Computed values

chalcopyrite ZnSnAs2 in I-42d, (110) surface by RPBE (remark: relaxed again to a volume 9% larger than its try's) -> H adsorption energy (RPBE) -0.03 eV
Ge$_{3}$Si$_{13}$ in P1, In replacing Ge (In$_\text{Ge}$) by r2SCAN, against HSE06's band edges -> acceptor CTL w.r.t. VBM 0.05 eV, deepest defect transition level, from the nearer of the VBM and CBM 0.05 eV
ZnAg$_{2}$GeTeS$_{3}$ in Cm, (001)-oriented surface by r2SCAN+rVV10 (remark: may be polar) -> γ$_{surf}$ 1.0 J/m^2
Ru$_{2}$CeCP in Cmcm by r2SCAN (remark: the magnetic order is undecided) -> site magnetic moment (max.) 0.66 μ_B, saturation magnetic polarisation J$_{s}$ 0.00 T, unsigned degree of spin polarisation at E$_{F}$ 0.00 %, ferromagnetic stabilization energy relative to the lowest competing magnetic order -3 meV per magnetic atom
Ba3Pt2Zn in Pnma by r2SCAN -> bulk modulus B$_{0}$ 33 GPa
Fe$_{2}$SrSb$_{2}$O$_{8}$ in P2$_{1}$/c by harmonic phonons (r2SCAN+U, with PBEsol+U's Born charges) -> r2SCAN+U frequency of the lowest zone-center optical mode (imaginary reported as negative) -26 cm^-1, r2SCAN+U maximum zone-center phonon frequency without the nonanalytic correction 802 cm^-1, lowest phonon frequency at cell-doubling wave vectors (r2SCAN+U, negative if imaginary) -33 cm^-1, r2SCAN+U most negative phonon frequency (0 if no imaginary modes) -33 cm^-1, maximum phonon frequency ω$_{max}$ calculated with r²SCAN+U 804 cm^-1
HgTlSe in P2$_{1}$/c by r2SCAN -> volume 32 Å^3/atom
Sb$_{2}$Te$_{3}$ in R$\bar{3}$m, Mg replacing Sb (Mg$_\text{Sb}$) by the study of a defect (r2SCAN+rVV10, against HSE06's band edges) -> defect formation energy E$_{f}$ (E$_{F}$ at midgap, most favorable chemical potentials) -0.20 eV, mid-gap defect formation energy minimised over sites and allowed chemical potentials -0.20 eV
Au$_{3}$Mg$_{2}$Ba in P6/mmm by r2SCAN -> calculated E$_{g}$ 0.0 eV
Mg2GeO4 in Pnma, neutral Mg vacancy by r2SCAN -> change in net magnetic moment per vacancy 2 μ_B
BeP$_{2}$ in I4$_{1}$/amd by r2SCAN -> volume 16 Å^3/atom
CuLaTeS in P2$_{1}$/c by r2SCAN+rVV10 -> volume 23 Å^3/atom; vs measured: volume = 23.46 Å³/atom (153 K, diffraction)